We ran PBEsol on Hf5C4Se [R-3m] and found that its atomic volume is 14 Å^3/atom.

In experiments on V2O5 (Pmmn), the volume is 12.91 Å³/atom (diffraction). When alpha-vanadium(V) oxide [Pmmn] is calculated with PET-OMAD-S+D3(BJ) (machine-learned potential), the atomic volume is 12 Å^3/atom.

We ran MACE-MPA-0 (machine-learned potential) on AgSn₂Sb [P4/mmm] and found that its atomic volume is 27 Å^3/atom.

When Hf₄MgC₂As [P6̄m2] (ε_[0001] = +1.6%, uniaxial) is calculated with PBEsol, the atomic volume is 17 Å^3/atom.

We ran PBEsol on SrAu₂GeO₄ [I222] (ε_[010] = -2%, uniaxial) and found that its atomic volume is 16 Å^3/atom.

We ran PBEsol on Au₃Si [Pm3̄m] and found that its atomic volume is 17 Å^3/atom.

We ran r2SCAN on TaMoRh2 [P4/mmm] and found that its atomic volume is 15 Å^3/atom.

We ran PET-OMAD-S+D3(BJ) (machine-learned potential) on Ga₄B₃As₇ [R3m] ((0001) in-plane biaxial strain of +2%) and found that its atomic volume is 19 Å^3/atom.

In the lab, unstrained ZrB2 (P6/mmm) shows a volume of 10.18 Å³/atom (diffraction). We ran LDA on AlB2-type ZrB2 [P6/mmm] (-3% uniaxial strain along [1-100]) and found that its atomic volume is 10 Å^3/atom.

We ran r2SCAN on Ga2Al4P3Sb3 [P-4m2] and found that its atomic volume is 25 Å^3/atom.

When CaTi₂In₄ [I4/mmm] is calculated with HSE06, the atomic volume is 22 Å^3/atom.

When Ag₅Al₄ [Immm] is calculated with PBEsol, the atomic volume is 16 Å^3/atom.

When ZrV₂C₂ [Immm] is calculated with HSE06, the atomic volume is 12 Å^3/atom.

When Ag₅Cu₂Au [Pmm2] is calculated with PBEsol, the atomic volume is 15 Å^3/atom.

We ran PBEsol on SrSiOSe2 [P212121] and found that its atomic volume is 23 Å^3/atom.

When unstrained Ta2VO6 (P42/mnm) is measured, the volume is 11.05 Å³/atom (diffraction). When Ta₂VO₆ [P4₂/mnm] ((100) in-plane biaxial strain of +1%) is calculated with mBEEF (remark: not the ground state), the atomic volume is 12 Å^3/atom.